DFT (r2SCAN) gives TiMnCuBe3 (#186) a maximum local magnetic moment of 3.11 Bohr magnetons, a net magnetization of 0.36 T, a magnitude of the spin polarization at the Fermi level of 93 % and an energy change from FM to the most stable non-FM ordering of 59 meV per magnetic atom.
DFT (PBE) predicts that PbCuF7 (#74) has a maximum local magnetic moment of 1.00 Bohr magnetons, a net magnetization of 0.00 T and an energy change from FM to the most stable non-FM ordering of -118 meV per magnetic atom.
DFT (PBE) predicts that Rb2LaUSe4 (#10) has a maximum local magnetic moment of 2.55 Bohr magnetons, a net magnetization of 0.13 T, a magnitude of the spin polarization at the Fermi level of 100 % and an energy change from FM to the most stable non-FM ordering of 1 meV per magnetic atom.
r2SCAN+U predicts that K2V3O8 fresnoite (remark: the magnetic order is undecided) has a maximum local magnetic moment of 0.66 Bohr magnetons, a net magnetization of 0.06 T and an energy change from FM to the most stable non-FM ordering of 0.0 meV per magnetic atom. In the lab, K2V3O8 (P4bm) shows an ordered moment of 0.72 μB (single crystal, for V, 1.6 K, single-crystal neutron diffraction).
r2SCAN+rVV10 gives NiCl2 (Fd-3m) a maximum local magnetic moment of 1.59 Bohr magnetons, a net magnetization of 0.40 T and an energy change from FM to the most stable non-FM ordering of 5 meV per magnetic atom. In the lab, NiCl2 (R-3m) shows an ordered moment of 2.11 μB (for Ni).
DFT (PBE) predicts that Ce2OsIr3Si4 (#115) has a maximum local magnetic moment of 0.52 Bohr magnetons, a net magnetization of 0.08 T, a magnitude of the spin polarization at the Fermi level of 38 % and an energy change from FM to the most stable non-FM ordering of 4.8 meV per magnetic atom.
DFT (r2SCAN) predicts that MnRhTe (#216) has a maximum local magnetic moment of 4.05 Bohr magnetons, a net magnetization of 0.83 T and a magnitude of the spin polarization at the Fermi level of 66 %.
DFT (r2SCAN) gives LiCoPdF6 (C2/m) (remark: the magnetic order is undecided) a maximum local magnetic moment of 2.72 Bohr magnetons, a net magnetization of 0.00 T and an energy change from FM to the most stable non-FM ordering of -1 meV per magnetic atom.